{"compound": "LaZrNi2Ge2", "space_group": "P-3m1, no. 164", "method": "hybrid DFT (HSE06)", "remark": "without LO-TO splitting", "highest phonon wavenumber at q = 0 (without LO–TO splitting) [cm^-1]": 243}
{"compound": "Hf2ZrTiO8", "space_group": "Imm2", "method": "HISS", "computed minimum vertical band gap [eV]": 5.154}
{"compound": "ScPdP", "space_group": "F-43m, no. 216", "method": "DFT (PBEsol)", "E_form [eV/atom]": -1.1}
{"compound": "SrAg2GaGe", "space_group": "I4mm, no. 107", "method": "DFT (r2SCAN)", "E_form [eV/atom]": -0.4}
{"compound": "Ba2YAlO5", "space_group": "Imma", "method": "DFT (r2SCAN)", "E_form [eV/atom]": -3.3}
{"compound": "YHSSe", "space_group": "P21/m, no. 11", "method": "DFT (PBEsol)", "volume per atom [Å³/atom]": 20}
{"compound": "MoAlB MAB phase", "method": "CHGNet 0.3.0 (machine-learned potential)", "remark": "doubtful: it relaxed to a cell whose proportions differ from the given one's by over 8%", "volume per atom [Å³/atom]": 12, "experiment": "volume = 11.61 Å³/atom (diffraction)"}
{"compound": "KNbTe2", "space_group": "P-6m2, no. 187", "method": "SCAN0", "computed minimum vertical band gap [eV]": 1.784}